Calculated properties

formula	symmetry	system	expt.	functional	remark	top zone-centre optical mode [1/cm]
MgTi2Sn	P4/mmm	-	-	optB86b-vdW	without LO-TO splitting	295
ZrTaSi (zirconium tantalum silicide)	Fmmm	-	-	PET-OMAD-S (machine-learned potential)	without LO-TO splitting	385
Y6In2O (yttrium indium oxide)	Fm-3m	-	-	GGA-PBEsol	without LO-TO splitting	362
wurtzite MgTe	P63mc	-1% uniaxial strain along [11-20]	-	BLYP	without LO-TO splitting	248
caesium nitrate	R32	-	-	GGA-PBEsol	without LO-TO splitting	1356
full-Heusler TaFe2Al	Fm-3m	+1.6% biaxial strain in the (110) plane	-	r2SCAN meta-GGA	without LO-TO splitting	350
TiSi2C3	P3m1	-	-	r2SCAN meta-GGA	without LO-TO splitting	892
NbK2AsO6	Fm-3m	-	-	r2SCAN meta-GGA	without LO-TO splitting	849
SiO2	P6322	+0.8% uniaxial strain along [0001]	unstrained SiO2 (rutile (stishovite), P42/mnm): highest zone-centre phonon = 967 cm⁻¹ (Raman scattering)	PET-OMAD-S (machine-learned potential)	without LO-TO splitting	1227
Sn4Se3Te	R-3m	+1.5% biaxial strain in the (0001) plane, other dimensions held	-	r2SCAN meta-GGA	without LO-TO splitting	149
germanium diarsenide	Pa-3	-	-	MACE-MPA-0 (machine-learned potential)	without LO-TO splitting	216
In7NSb6	R3m	-	-	SevenNet-l3i5 (machine-learned potential)	without LO-TO splitting	511
δ-SnAu	P63/mmc	biaxially strained by +2.4% in the (0001) plane	-	r2SCAN meta-GGA	without LO-TO splitting	166
Zn3Se2Te	Imm2	-	-	r2SCAN meta-GGA	without LO-TO splitting	216
NbNi6Sn intermetallic	P4/mmm	-	-	GGA-PBEsol	without LO-TO splitting	271
laitakarite (Bi4Se3)	R-3m	-1.5% uniaxial strain along [1-100]	-	GFN1-xTB (tight binding)	without LO-TO splitting	192